crystal  space group  case  measured  theory  remark  result
WSiC2  #186  point defect Si_C× (next to 1 Si and 3 W), 32-atom cell  -  GGA-PBEsol  -  mean outward relaxation of the nearest neighbours around the defect 0.358 angstrom; max. displacement of host atoms 0.666 angstrom
WMoO6  P4cc  V substituting for W, 1 in 4  -  GGA-PBE  -  unit-cell edge length a 5.287 angstrom; cell length c 8.260 angstrom; mean distance between the dopant and its 5 nearest neighbours 1.847 angstrom; change in average atomic volume 1.756 %
niobium monophosphide  #109  (110) surface, 8.2 Å film  -  revPBE  -  conduction band minimum below the vacuum level 3.82 eV
Pt2NiCu9  P4/mmm  Au substituting for Cu (site 4 of 4), 11.1% Au  -  GGA-PBEsol  -  unit-cell edge length a 3.688 angstrom; cell length c 10.96 angstrom; mean distance between the dopant and its 12 nearest neighbours 2.605 angstrom; change in average atomic volume 4.015 %
Mo3Se5Te  Cm  sheet, 2 layers  -  HSE06@PBE  -  calculated band gap Eg 1.62 eV
marcasite-type sodium hyperoxide  -  (010) surface, 5.6 Å film  -  r²SCAN  -  E_vac − EF 5.12 eV
half-Heusler LuNiSb  -  -  a = 6.219 Å (diffraction)  r²SCAN  -  unit-cell edge length a 6.224 angstrom; density 9.789 g/cm3; mean distance to the closest neighbouring atom 2.695 angstrom; average distance between Lu and its 4 nearest neighbours 2.695 angstrom
Sn2Si2Ge3C  #8  (010) surface, 5.8 Å film  -  r²SCAN  -  E_vac − EF 4.56 eV
GeSiO4  P-421m  (100) surface, 8.6 Å film  -  GGA-PBEsol  -  calculated band gap Eg 3.00 eV
ZrSn3S8  #166  point defect P_S (next to 3 Sn), 1 in 16  -  GGA-PBE  -  total magnetization of the cell 1 Bohr magnetons; highest spin moment of any atom 0.482 Bohr magnetons
bcc magnesium metal  -  -  -  PET-OMAD-S (machine-learned potential)  -  C11 33.18 GPa; C12 34.87 GPa; C44 31.57 GPa
Cu2As  P4/nmm  (100) surface, 3.8 Å film  -  r²SCAN  -  N(E) within ~0.2 eV of EF 0.883 states/eV per atom
3R-tungsten disulphide  -  free-standing 2D crystal, 2 layers  -  rev-vdW-DF2  doubtful  conduction band minimum below the vacuum level 4.02 eV
Nb2CSn MAX phase  -  -  -  GGA-PBE  -  N(E) within ~0.4 eV of EF 0.484 states/eV per atom
GeHf4SnN8  #6  -  -  PET-OMat-S+D3(BJ) (machine-learned potential)  doubtful: the cell and its end members may not have kept one structure  enthalpy of mixing ΔH_mix from the Pm end members GeSn5N8 and GeHf5N8 10.38 meV per atom
carborundum  #44  -  SiC (4H, P63mc): band gap = 3.26 eV (below 5 K)  PBE0  -  calculated band gap Eg 1.88 eV
monoclinic HfO2  P21/c  (010) surface, 5.2 Å film  bulk HfO2 (monoclinic, P21/c): smallest direct gap = 5.61 eV (powder, 300 K, diffuse reflectance)  HSE03  -  calculated Eg^dir 2.882 eV
ruthenium diselenide  #58  point defect I_Se, 25% I  -  rev-vdW-DF2  -  calculated energy gap between occupied and unoccupied states 0.000 eV
Ga4Al3As7  #1  point defect Si_As (site 6 of 7), 1 in 14  -  DFT-LDA  doubtful  substitution energy 1.83 eV
LiCuIn2F8  #12  -  -  PET-MAD-S 1.6 (machine-learned potential)  doubtful  formation energy -2.57 eV/atom
gallium sesquisulfide  #44  (100) surface, 7.3 Å film  -  HSE  -  conduction band minimum below the vacuum level 3.66 eV
ordered CdS0.2Se0.8  #44  -  -  GGA-PBE  -  formation energy -0.63 eV/atom
ordered Sc0.25In0.75N  #215  -  -  PBE0  doubtful: it includes the strain energy of another functional's geometry  enthalpy of mixing ΔH_mix from the F-43m end members ScN and InN -1.008 meV per atom
LiAuAsCl  #59  (010) surface, 11.9 Å film  -  r²SCAN+SOC  doubtful: it includes the strain energy of another functional's geometry  surface energy σ 0.49 J/m^2
bcc elemental iron  -  (001) surface, 12.6 Å film  -  GGA-PBE  -  N(E) within ~0.2 eV of EF 1.158 states/eV per atom; spin polarization near the Fermi level -1.18 %; highest spin moment of any atom 2.871 Bohr magnetons
PbCdTe2  #166  (11-20) surface, 6.5 Å film  -  DFT-LDA  -  mean distance to the closest neighbouring atom 2.891 angstrom; z_max − z_min of the slab's atomic positions 4.537 angstrom; shortest interatomic distance 2.774 angstrom
B1 tantalum monocarbide  -  (110) surface, 15.7 Å film  -  GGA-PBEsol  -  N(E) within ~0.2 eV of EF 0.340 states/eV per atom
ordered Ge0.75Si0.25O2  #5  point defect In_Ge (site 2 of 2), 1 in 6  -  GGA-PBEsol  -  substitution energy 3.51 eV
Ta2NbW5C2N6  #107  -  -  DFT-LDA  -  N(E) within ~0.4 eV of EF 0.405 states/eV per atom; enthalpy of mixing ΔH_mix from the P4mm end members TaNb3CN3 and TaW3CN3 -1.691 meV per atom
B2AsSb  #160  (11-20) surface, 7.2 Å film  -  revTPSS  -  IP 4.98 eV
Cs2Se  Pnma  neutral H interstitial, 24-atom cell  -  PBE+D3(BJ)  -  total magnetization of the cell 1 Bohr magnetons; highest spin moment of any atom 0.139 Bohr magnetons
ordered In0.2Ga0.8Sb  #160  -  -  SevenNet-l3i5 (machine-learned potential)  -  formation energy -0.12 eV/atom